DFT results

Crystal	Symmetry	Case	Method	Remark	Result	experiment
tetragonal CaNiO2	P4/mmm	at 4 GPa	HSE06	doubtful	computed lowest direct bandgap 2.540 eV; max. atomic spin moment ms 0.001 μB	-
hexagonal zinc telluride	P6_422	-3% biaxial strain in the (10-10) plane	QSGW	-	computed lowest direct bandgap 1.684 eV	unstrained ZnTe (cubic, F-43m): band gap = 2.26 eV (300 K)
triclinic C18H10Cl2O2S2	P-1	at 4.5 GPa	rVV10	doubtful: the cell isn't fully relaxed	computed lowest direct bandgap 1.105 eV	C18H10Cl2O2S2 (P-1) at ambient pressure: optical gap = 2.08 eV (295 K, optical spectroscopy)
β-bismuth niobate	-	+0.5% biaxial strain in the (010) plane	revTPSS	-	computed lowest direct bandgap 2.750 eV	BiNbO4 (P-1): optical gap = 3.36 eV (at an unstated temperature, by diffuse reflectance, on a polycrystal)
cubic Rb2SeCl6	Fm-3m	-	PBEsol	-	computed lowest direct bandgap 2.693 eV	-
CS2	P42/mnm	-	HSE12s	-	computed lowest direct bandgap 3.834 eV	-
As2Se3	C2/m	+2% uniaxial strain along [010], other dimensions held	r²SCAN+D3(BJ)	-	computed lowest direct bandgap 0.741 eV	unstrained As2Se3 (phase not stated): smallest direct gap = 2.0 eV (single crystal, 300 K, optical absorption)
trigonal W2SnS6	P3m1	-	HSE06+D3(BJ)	doubtful	computed lowest direct bandgap 2.084 eV	-